First-principles data

## t-HfO$_2$
PBE results
remark: without LO-TO splitting
top zone-centre optical mode: 655 1/cm
lab value: HfO2 (P21/c): highest zone-centre phonon 773 cm⁻¹ (Raman scattering)

## chalcopyrite AgGaSe$_2$ (I$\bar{4}$2d)
MACE-MPA-0 (machine-learned potential) results
remark: without LO-TO splitting
top zone-centre optical mode: 215 1/cm
lab value: highest zone-centre phonon 254.8 cm⁻¹ (Raman scattering)

## Nb2CGe (P63/mmc), on the lattice of Nb2CSn
PBEsol results
remark: without LO-TO splitting
top zone-centre optical mode: 604 1/cm

## Pb$_2$OF$_5$ (C2/m)
SevenNet-l3i5 (machine-learned potential) results
remark: without LO-TO splitting
top zone-centre optical mode: 598 1/cm

## HfSi5N8 (F-43m)
PBEsol results
remark: without LO-TO splitting
top zone-centre optical mode: 1063 1/cm

## In$_4$AlSb$_5$ (I$\bar{4}$)
SevenNet-0 (machine-learned potential) results
remark: without LO-TO splitting
top zone-centre optical mode: 265 1/cm

## Cr2AsBr2I (Pmm2)
LDA results
remark: without LO-TO splitting
top zone-centre optical mode: 267 1/cm

## Sn$_2$GeSe$_6$ (P$\bar{3}$1m), (0001)-plane biaxial strain: +2.4%
MACE-MPA-0+D3(BJ) (machine-learned potential) results
remark: without LO-TO splitting
top zone-centre optical mode: 201 1/cm

## A-La$_2$O$_3$, (0001)-plane biaxial strain: -1.5%
PBEsol results
remark: without LO-TO splitting
top zone-centre optical mode: 442 1/cm
lab value: unstrained La2O3 (P-3m1): highest zone-centre phonon 408 cm⁻¹ (single crystal, Raman spectroscopy)

## Al$_2$SeS (R3m)
PET-OMAD-S+D3(BJ) (machine-learned potential) results
remark: without LO-TO splitting
top zone-centre optical mode: 481 1/cm

## MgZn4O5 (I-4)
MACE-MPA-0 (machine-learned potential) results
remark: without LO-TO splitting
top zone-centre optical mode: 507 1/cm

## Ge$_3$Si$_5$ (Amm2), (001)-plane biaxial strain: +4.5%
PBEsol results
remark: without LO-TO splitting
top zone-centre optical mode: 444 1/cm

## trigonal Te (P3$_1$21)
PBE+D3(BJ) results
remark: without LO-TO splitting
top zone-centre optical mode: 126 1/cm
lab value: highest zone-centre phonon 141.1 cm⁻¹ (hexagonal (trigonal) tellurium, Raman)

## NdLaCrGa$_6$ (F$\bar{4}$3m)
PET-OMat-S (machine-learned potential) results
remark: without LO-TO splitting
top zone-centre optical mode: 231 1/cm

## NbMnCoAl (F$\bar{4}$3m), -1.5% (001) biaxial strain, out-of-plane dimension fixed
r2SCAN results
remark: without LO-TO splitting
top zone-centre optical mode: 361 1/cm

## Pb$_2$HfZrO$_6$ (P4/mmm), under 12 GPa
LDA results
remark: without LO-TO splitting
top zone-centre optical mode: 868 1/cm